| Crystal | Symmetry | System | expt. | Functional | Remark | Result |
|---|---|---|---|---|---|---|
| CrVMoO7 | P-1, No. 2 | Ti on the Cr site, 1 in 4 | - | PBEsol | - | total magnetization of the cell 8 μ_B; maximum spin magnetic moment on a single atom 2.215 μ_B |
| ZrCuGeAs | P4/nmm | - | a = 3.716, c = 9.564 Å (single crystal, single-crystal X-ray diffraction) | r2SCAN | - | lattice parameter a 3.712 Å; cell parameter along the c axis 9.665 Å |
| ordered Sc2Te0.5Se2.5 | C2, No. 5 | - | - | OFR2 | - | conduction-band effective mass 1.27 m_e |
| CaMnIrGe2 | I-4m2, No. 119 | - | - | PET-OMat-S (machine-learned potential) | - | Hill-averaged shear modulus GH 47.15 GPa; E_Hill 121.9 GPa; elastic stiffness constant C11 158.1 GPa; elastic stiffness constant C12 60.84 GPa; elastic stiffness constant C13 72.78 GPa; elastic stiffness constant C33 152.9 GPa |
| ordered Cd0.5Hg0.5Se0.5Te0.5 (010) | Pmc21, No. 26 | 7.7 Å film | - | PBEsol | - | specific surface energy 0.22 J/m^2 |
| ZnAs2F12 | P-1, No. 2 | Br on the F site (site 6 of 6), 1 in 36 | - | PBEsol+D3 | doubtful: it includes the strain energy of another functional's geometry | substitution energy 2.30 eV |
| TaVFe4 | F-43m | Ru substituting for Fe, 1 in 16 | - | r2SCAN | doubtful | substitution energy -0.13 eV |
| Ca4Al6O13 | I-43m | Cu substituting for Ca, 1 in 8 | - | PBEsol | - | substitution energy 6.67 eV |
| BaCoSO | P21/m, No. 11 | As on the S site, 1 in 8 | - | BEEF-vdW | - | total magnetization of the cell 0.999 μ_B; maximum spin magnetic moment on a single atom 2.169 μ_B |
| Sr2CaIr | Pnma, No. 62 | neutral interstitial Xe atom, 32-atom cell | - | r2SCAN | - | maximum atomic displacement in the host lattice 0.459 Å |
| Ni8Ge | I4/mmm, No. 139 | - | - | r²SCAN+rVV10 | - | density of electronic states g(E) within roughly 0.4 eV on either side of the Fermi level 1.035 states/eV per atom; near-EF spin polarization -58.99 %; maximum spin magnetic moment on a single atom 0.589 μ_B |
| Hf2TiS2Se4 | P3m1 | neutral S-on-Se antisite (site 1 of 4), 36-atom cell | - | HSE06+D3(BJ) | - | calculated widest DOS gap near the Fermi level EF 0.573 eV; calculated E_gap (HOMO-LUMO) 0.573 eV |
| ZrTa2NbN4 | P4mm, No. 99 | - | - | PET-MAD-S 1.6 (machine-learned potential) | - | elastic stiffness constant C44 30.42 GPa; Poisson's ratio νH in the Hill approximation 0.352; longitudinal sound speed in the polycrystalline material 5.772 km s⁻¹; transverse wave speed cT in a polycrystalline solid 2.755 km s⁻¹; θD from the mean sound velocity 414.4 K |
| Pb2ZrNbO6 | R3m, No. 160 | Ag on the Pb site (site 1 of 2), 1 in 8 | - | HSE06 | - | density of electronic states g(E) within roughly 0.4 eV on either side of the Fermi level 0.222 states/eV per atom |
| TiTa4Mn5 | P4/mmm, No. 123 | - | - | PBEsol | - | min. optical phonon freq. at Γ (imag. as negative) 49.15 cm-1 |
| CdHgZnS3 | P21, No. 4 | - | - | SevenNet-0 (machine-learned potential) | - | Hill-averaged shear modulus GH 18.14 GPa; E_Hill 49.02 GPa; Poisson's ratio νH in the Hill approximation 0.351; longitudinal sound speed in the polycrystalline material 3.830 km s⁻¹; transverse wave speed cT in a polycrystalline solid 1.836 km s⁻¹; θD from the mean sound velocity 211.9 K |
| TiPdPb | F-43m, No. 216 | neutral Pb antisite on the Pd site, 24-atom cell | - | r2SCAN | doubtful: the moment doesn't fit the electron count, so bands are partly filled on this k-mesh | total magnetization of the cell 2.741 μ_B; maximum spin magnetic moment on a single atom 0.728 μ_B |
| ordered Ga0.5Al0.5P0.875As0.125 | R3m, No. 160 | neutral Al antisite on the Ga site (site 3 of 4), 48-atom cell | - | r²SCAN-L | - | calculated widest DOS gap near the Fermi level EF 1.386 eV; calculated E_gap (HOMO-LUMO) 1.386 eV |
| ordered Cd0.75Zn0.25S0.25Te0.75 (11-20) | R3m, No. 160 | 6.6 Å film | - | HSE12 | - | ionization potential (IP) 6.05 eV |
| NbMo6 (10-10) | R-3, No. 148 | 6.8 Å film | - | HSE06 | doubtful: it includes the strain energy of another functional's geometry | specific surface energy 3.44 J/m^2 |
| CsBi2F7 (100) | Cmmm, No. 65 | 7.3 Å film | - | HSE06 | - | electron affinity 2.25 eV |
| CaSnSe2 | P4/mmm, No. 123 | - | - | vdW-DF3-opt2 | - | average volume per atom 26.4 Å³/atom |
| Nb3Cr (110) | Fm-3m, No. 225 | 4.5 Å film | - | MACE-MPA-0 (machine-learned potential) | - | specific surface energy 2.08 J/m^2 |
| CdZnSeTe | Cc | (010) surface, 8.6 Å film | - | r2SCAN | - | ionization potential (IP) 5.72 eV |
| HfCo4Ag | F-43m, No. 216 | neutral interstitial N atom, 24-atom cell | - | HSE06 | - | density of electronic states g(E) within roughly 0.4 eV on either side of the Fermi level 0.335 states/eV per atom; near-EF spin polarization -0.29 %; total magnetization of the cell 27.06 μ_B; maximum spin magnetic moment on a single atom 2.089 μ_B |
| MgSnFeF6 | C2, No. 5 | - | - | HSE06 | doubtful | calculated widest DOS gap near the Fermi level EF 3.721 eV |
| CaPtP | P-3m1, No. 164 | neutral P-site vacancy, 54-atom cell, from the pure elements | - | TM | doubtful: it includes the strain energy of another functional's geometry | energy of formation 2.84 eV |
| ZnCoTe2O6 | P21/c, No. 14 | - | - | N12 | - | maximum spin magnetic moment on a single atom 2.479 μ_B; ΔH_mix relative to CoTeO3 (Pnma) and ZnTeO3 (Pnma) 2.323 meV/atom |
| Sr8Ca2B6PN11 | P4mm, No. 99 | - | - | BEEF-vdW | - | density of electronic states g(E) within roughly 0.4 eV on either side of the Fermi level 0.292 states/eV per atom |
| AgCu2PS4 | Pmn21, No. 31 | Sb on the S site (site 1 of 3), 1 in 16 | - | PBEsol | - | calculated widest DOS gap near the Fermi level EF 0.489 eV; calculated E_gap (HOMO-LUMO) 0.000 eV |
| Ni5PdC2 | C2 | - | - | r2SCAN | - | average volume per atom 10.2 Å³/atom |
| HfTiNi2Si2 | R3m | (11-20) surface, 9.9 Å film | - | LDA | doubtful: it includes the strain energy of another functional's geometry | specific surface energy 2.66 J/m^2 |